Computed values

1. lithium superoxide in P2_1/c, no. 14: WC (remark: doubtful: it relaxed to a cell whose proportions differ from the given one's by over 8%) cell volume per atom 9.6 Å³/atom [lab value: LiO2 (Fm-3m): volume 8.59 Å³/atom (diffraction)]